Simulation summary

According to PET-OMAD-S (machine-learned potential), MgAg2La [Fm-3m] has an elastic stiffness constant C11 of 62.77 GPa, an elastic stiffness constant C12 of 45.63 GPa, an elastic stiffness constant C44 of -7.77 GPa and a maximum zone-centre vibrational frequency of the computational cell of 160.5 cm⁻¹. At the r²SCAN level, substitutional arsenic on the germanium site in trigonal GeSi4C [No. 156] (1 in 4) shows a lattice constant a of 3.622 Å, a cell length c of 9.070 Å, a mean dopant–nearest-neighbour distance of 2.022 Å and a relative variation of the volume per atom of -0.215 %. At the PBEsol level, substitutional antimony on the silicon site (next to 5 Si, 2 Ta and 3 W) in orthorhombic TaWGeSi3 [No. 38] (1 in 18) shows a density of states within about 0.4 eV of the Fermi energy of 0.265 states/eV per atom. Experimentally, Ti (P63/mmc) has a = 2.95 Å (α, 298 K). According to PBE, α-titanium [No. 194] has a lattice constant a of 2.939 Å and a cell length c of 4.651 Å. According to PET-OMat-S (machine-learned potential), cubic In3W [No. 225] has a maximum zone-centre vibrational frequency of the computational cell of 117.2 cm⁻¹. Measurements on CuCl (F-43m) find a volume of 19.90 Å³/atom (diffraction). At the r²SCAN level, zinc-blende copper(I) chloride [No. 216] shows a V/N of 19.2 Å³ per atom. According to LDA, tetragonal SnC3Si12 [No. 119] has a density of states within about 0.4 eV of the Fermi energy of 0.212 states/eV per atom and a mixing enthalpy with respect to P-4m2 SnSi3 and P-4m2 CSi3 of 130.9 meV atom⁻¹. At the PBE level, the (100) surface of WGeSi [I4mm] (6.5 Å film) shows an E_vac − E_F of 4.81 eV. According to SevenNet-l3i5 (machine-learned potential), the tetragonal ordered Sc0.5Al0.5N (110) surface [No. 123] (8.6 Å film) has an E_surf of 0.81 J/m². According to PBEsol, orthorhombic Pd2Au [No. 63] has a lattice constant a of 3.932 Å, a b-axis lattice constant of 11.87 Å, a cell length c of 3.940 Å, a density of 14.80 g/cc, a mean nearest-neighbour distance of 2.775 Å and a separation of the closest pair of atoms of 2.772 Å. At the SevenNet-l3i5 (machine-learned potential) level, the (010) surface of WP2 [Cmc21] (16.7 Å film) shows an E_surf of 0.79 J/m². According to WC, the trigonal SrGa2H2 (11-20) surface [No. 164] (4.4 Å film) (remark: doubtful: it includes the strain energy of another functional's geometry) has an E_surf of 0.90 J/m². At the LDA level, the (10-10) surface of wurtzite MgSe [P63mc] (7.3 Å film) shows a valence band maximum below the vacuum level of 6.53 eV. According to PBE, rhombohedral BaYbPBr [No. 160] has an elastic stiffness constant C33 of 47.94 GPa and an elastic stiffness constant C44 of 15.96 GPa. According to LDA, a neutral phosphorus interstitial in skutterudite nickel triphosphide (32-atom cell) has a density of states within about 0.4 eV of the Fermi energy of 0.447 states/eV per atom. According to PBE, an ultrathin sheet of GeBiSbTe4 has a theoretical energy band gap of 0.86 eV. According to PBE, hexagonal TaW2N3 [No. 187] has a density of states within about 0.4 eV of the Fermi energy of 0.388 states/eV per atom. At the PBE0@PBE level, substitutional nitrogen on the oxygen site in alpha-quartz germania (1 in 18) shows a theoretical energy gap between occupied and unoccupied states of 3.965 eV, a net spin magnetization integrated over the cell of 1 μB and a max. atomic spin moment m_s of 0.307 μB. According to PBE, tetragonal AlBN2 [No. 115] has a theoretical energy band gap of 3.07 eV. At the PBE level, InGaAl6P6As2 [Cm] (remark: doubtful: it includes the strain energy of another functional's geometry) shows an enthalpy of formation of -0.51 eV per atom. At the PBE level, a neutral carbon interstitial in rock-salt tantalum carbide [No. 225] (32-atom cell, C-rich) (remark: doubtful: it includes the strain energy of another functional's geometry) shows a defect formation enthalpy ΔH_f of 5.81 eV. According to MACE-MPA-0 (machine-learned potential), substitutional arsenic on the sulfur site in PbFCl-type zirconium oxysulfide (1 in 8) has a substitution energy of 1.89 eV. When PtSi (Pnma) is measured, a = 5.61, b = 3.6, c = 5.95 Å (powder, X-ray diffraction, on the paper's own axes) and the density is 12.4 g/cm³ (orthorhombic, 298 K). At the PBEsol level, orthorhombic PtSi [Pnma] shows a lattice constant a of 5.574 Å, a b-axis lattice constant of 3.599 Å, a cell length c of 5.920 Å, a density of 12.48 g/cc, a mean nearest-neighbour distance of 2.420 Å and a separation of the closest pair of atoms of 2.420 Å. According to PBEsol, a neutral Ge vacancy (5-fold site) in a sheet of Ge2SSe (36-atom cell) has an E_vac − E_F of 4.76 eV. At the PBE level, monoclinic MgSc3In3HfO12 [No. 5] shows a V/N of 14.8 Å³ per atom. At the PET-OMat-S (machine-learned potential) level, rhombohedral ordered CdS0.6Se0.2Te0.2 [No. 160] shows an elastic stiffness constant C44 of 14.18 GPa. According to PBEsol, the monoclinic Al2B2N3P (010) surface [No. 8] (5.4 Å film) has a mean nearest-neighbour distance of 1.556 Å, an extent of the slab's atomic coordinates along the surface normal of 5.648 Å and a separation of the closest pair of atoms of 1.337 Å. According to MACE-MPA-0 (machine-learned potential), a neutral germanium-on-tin antisite in orthorhombic ordered Sn0.5Ge0.5O2 [No. 65] (24-atom cell, from the pure elements) has a defect formation enthalpy ΔH_f of 0.25 eV. At the PBEsol level, substitutional copper on the nickel site (site 2 of 2) in orthorhombic Fe2CoNi3B6 [No. 38] (1 in 6) shows a substitution energy of 1.30 eV. At the HSE06 level, the trigonal In3GaN3As (11-20) surface [No. 156] (3.6 Å film) shows an EA of 3.62 eV. At the LDA level, substitutional phosphorus on the silicon site (site 5 of 5) in trigonal ordered Sn0.375Si0.625 [No. 156] (5% P) (remark: doubtful) shows a density of states within about 0.4 eV of the Fermi energy of 0.185 states/eV per atom. At the rev-vdW-DF2 level, a neutral nitrogen interstitial in hexagonal WTaN2 [No. 187] (36-atom cell) shows a density of states within about 0.4 eV of the Fermi energy of 0.349 states/eV per atom.